| Compound | Space group | observed | Method | Remark | Average volume per atom [Å³/atom] |
|---|---|---|---|---|---|
| delta-Pd$_{2}$Al$_{3}$ | #164 | - | TM | - | 15.8 |
| Bi4S3O4 | Amm2 | - | PBEsol | - | 18.3 |
| ZrRu3B | Pm-3m | - | SevenNet-l3i5 (machine-learned potential) | - | 14.0 |
| Ca2Pd2Cd | Immm | - | HSE06 | - | 23.1 |
| ordered YTe$_{1.25}$Se$_{0.75}$ | #42 | - | PET-MAD-S 1.6 (machine-learned potential) | - | 26.8 |
| IrPS | #198 | - | HSE06 | - | 14.9 |
| La$_{2}$Ir$_{2}$Ni | #12 | - | SevenNet-0 (machine-learned potential) | - | 21.7 |
| CsAcSe$_{2}$ | #194 | - | optB86b-vdW | - | 37.8 |
| Cd$_{4}$LaY | #216 | - | LDA | - | 23.2 |
| Cd$_{4}$SnSb | #123 | - | MACE-MPA-0 (machine-learned potential) | - | 28.6 |
| FeNi$_{3}$ | #123 | FeNi3 (Pm-3m): volume 11.14 Å³/atom (diffraction) | r2SCAN-L | not the ground state | 10.9 |
| HfS | P63/mmc | - | SOGGA11 | - | 17.2 |